First-principles data

According to r2SCANh, rhombohedral yttrium scandate (R3c) has a computed band-gap energy of 6.06 eV. In experiments on YScO3 (phase not stated), the band gap is 5.8 eV (film, co-sputtered on Ge).

According to r2SCAN+rVV10, monoclinic zinc titanium telluride Zn2TiTe4 (P2) has an atomic volume of 27.6 A^3/atom.

According to r2SCAN+U, monoclinic zinc cobalt manganese oxide Zn3Co2MnO6 (Pm) has a computed minimum direct band gap of 0.59 eV.

At the r²SCAN level, tetragonal scandium chromium sulfide Sc2CrS4 (I41/amd) (remark: the magnetic order is undecided) shows a max. atomic moment of 3.34 μB and a saturation magnetization of 0.00 T.

According to r²SCAN, tetragonal barium cobalt niobium nitride BaCo2NbN3 (P-4m2) has a heat of formation of -0.61 eV atom⁻¹.

According to optB86b-vdW, CO2 (I-42d) has an atomic volume of 7.6 A^3/atom. Experimentally, CO2 (Pa-3) has a volume of 14.82 Å³/atom (150 K, diffraction).

According to r²SCAN, monoclinic yttrium magnesium oxide Y2MgO4 (C2/m) has an atomic volume of 13.1 A^3/atom.

According to r²SCAN, triclinic gallium boride GaB (P1) has an atomic volume of 13.6 A^3/atom.

At the r²SCAN level, tetragonal vanadium disilicide (I4/mmm) shows a computed band-gap energy of 0.00 eV. Measurements on VSi2 (P6222) find a band gap of 0 eV (a metal, no gap).

At the r²SCAN level, triclinic AlHfO2(BO3) (P-1) shows an atomic volume of 9.7 A^3/atom.

According to r²SCAN, tetragonal iron germanide Fe7Ge (I4/mmm) has an atomic volume of 12.1 A^3/atom.

According to r2SCAN+rVV10, trigonal molybdenum nickel phosphide MoNiP2 (P-3m1) has a heat of formation of -0.59 eV atom⁻¹.

At the r²SCAN level, FeCo5Ga6 (Immm) shows a max. atomic moment of 1.65 μB, a saturation magnetization of 0.00 T and a modulus of the electron spin polarization P(E_F) of 0.00 %.

At the r²SCAN level, orthorhombic lanthanum hafnium oxide LaHfO (Pbcm) shows an atomic volume of 18.9 A^3/atom.

At the r²SCAN level, hexagonal niobium germanide Nb4Ge3 (P63/mcm) (remark: the magnetic order is undecided) shows a max. atomic moment of 0.07 μB, a saturation magnetization of 0.01 T, a modulus of the electron spin polarization P(E_F) of 0.00 % and a ferromagnetic stabilization energy relative to the lowest competing magnetic order of 3 meV per magnetic atom.

According to r²SCAN, monoclinic gallium ruthenium oxide Ga5RuO4 (C2/m) has a heat of formation of -1.44 eV atom⁻¹.

According to HSE06, tetragonal silver aluminate (I-42d) has a computed band-gap energy of 2.32 eV. As measured, AgAlO2 (orthorhombic β, Pna21) has a band gap of 2.95 eV.

According to r2SCAN+rVV10, Nb3S4 (P63mc) has a DOS at E_F of 0.328 per eV per atom.

According to r²SCAN, Ti3SiO (Cmcm) has a mass per unit volume of 4.81 g/cm^3, a ΔE vs. competing phases of -15 meV/atom, a cohesive energy of 5.91 eV atom⁻¹ and a DOS at E_F of 0.38 per eV per atom.

According to r2SCAN+rVV10, orthorhombic ordered SrSn0.5Ge0.5 (Amm2) has an energy released on N2 uptake of 1.93 eV per molecule.

According to r²SCAN, triclinic gallium tantalum oxide Ga2TaO5 (P-1) has a mass per unit volume of 7.11 g/cm^3 and a ΔE vs. competing phases of 34 meV/atom.

At the r²SCAN level, the (201) face of orthorhombic Ti2Mn2FeAl intermetallic (Cmcm) shows a surface energy per unit area of 2.04 J/m2.

At the r2SCAN+rVV10 level, Bi2Mg8Te5 (I-4m2) shows a mass per unit volume of 4.26 g/cm^3, a ΔE vs. competing phases of 12 meV/atom and a cohesive energy of 2.92 eV atom⁻¹.

At the r²SCAN level, trigonal MnFeCo intermetallic (P-3m1) shows a heat of formation of -0.03 eV atom⁻¹.

According to r²SCAN, monoclinic HfAl4GeSb (P21/c) has a heat of formation of -0.25 eV atom⁻¹.

According to r2SCAN+rVV10, monoclinic SbTe2 (C2/m) (spin-restricted) has a computed band-gap energy of 0.00 eV.

According to r2SCAN+U, monoclinic Mn2O(PO4) (C2/c) has a max. atomic moment of 4.17 μB, a saturation magnetization of 0.00 T and a ferromagnetic stabilization energy relative to the lowest competing magnetic order of -20 meV per magnetic atom.

According to PBEsol+DMFT at 600 K with a fixed double counting, paramagnetic, trigonal lithium yttrium iron telluride Li2YFe3Te6 (P-31m) (double counting: fixed, bands: pbesol, kelvin: 600) has a DMFT gap in the paramagnetic phase of 0.0 eV, a largest long-lived local moment along one axis in paramagnetic DMFT of 3.00 μB and a highest DMFT-calculated instantaneous local moment along the quantization axis of 3.11 μB.

At the r²SCAN level, rhombohedral calcium bismuth zirconium sulfide CaBi2ZrS6 (R-3m) shows an atomic volume of 25.6 A^3/atom.

At the r2SCAN+rVV10 level, monoclinic neptunium palladium antimonide NpPd2Sb (P21/m) (remark: the magnetic order is undecided) shows a max. atomic moment of 3.61 μB, a saturation magnetization of 0.00 T, a modulus of the electron spin polarization P(E_F) of 0.00 % and a ferromagnetic stabilization energy relative to the lowest competing magnetic order of -3 meV per magnetic atom.

According to r²SCAN, the (11-20) face of hexagonal lithium chloride (P63mc) has a surface energy per unit area of 0.26 J/m2.

At the r²SCAN level, trigonal Li2Zn3P2H2 (P-3m1) shows a mass per unit volume of 2.93 g/cm^3, a ΔE vs. competing phases of 38 meV/atom, a cohesive energy of 2.51 eV atom⁻¹ and a DOS at E_F of 0.04 per eV per atom.